Mn4CoSb4 (P-6m2) by r2SCAN → cell volume per atom 19.8 A^3/atom
Na4Al3Ti3O12Cl (P63) by r2SCAN → cell volume per atom 18.8 A^3/atom
RbCuCrS3 (Cmcm) by r2SCAN → cell volume per atom 21.0 A^3/atom
Li6Mg4O7 (R-3m) by r2SCAN → cell volume per atom 8.5 A^3/atom
LiTaO2F2 (I-4m2) by r2SCAN+rVV10 → cell volume per atom 11.9 A^3/atom
cinnabar (HgS) (P3221) by r2SCAN+D4 → cell volume per atom 24.4 A^3/atom [measured: volume = 23.55 Å³/atom (diffraction)]
ZrNiBC (P4/nmm) by r2SCAN → cell volume per atom 10.7 A^3/atom
FeVO4·H2O (P-1) by PBE → cell volume per atom 11.0 A^3/atom [measured: volume = 10.54 Å³/atom (diffraction)]
NaBO2 (P21/c) by r2SCAN → cell volume per atom 12.8 A^3/atom [measured: NaBO2 (R-3c): volume = 11.08 Å³/atom (diffraction)]
NaTcO(AsO4) (Pna21) by r2SCAN → cell volume per atom 14.1 A^3/atom
WSbO5F (Imma) by r2SCAN → cell volume per atom 17.3 A^3/atom
Ba5Ta2O9Cl2 (P63/mmc) by r2SCAN → cell volume per atom 21.4 A^3/atom [measured: volume = 21.32 Å³/atom (150 K, diffraction)]
LaNi5P3 (Cmcm) by r2SCAN → cell volume per atom 13.4 A^3/atom [measured: volume = 13.62 Å³/atom (diffraction)]
Rb4CO2(C2O4)2 (P2/m) by r2SCAN → cell volume per atom 16.3 A^3/atom
ThMnCuGe2 (P4/nmm) by r2SCAN → cell volume per atom 18.2 A^3/atom
γ-Cu3Sn by r2SCAN → cell volume per atom 14.1 A^3/atom [measured: Cu3Sn (Cmcm): volume = 14.27 Å³/atom (293 K, diffraction)]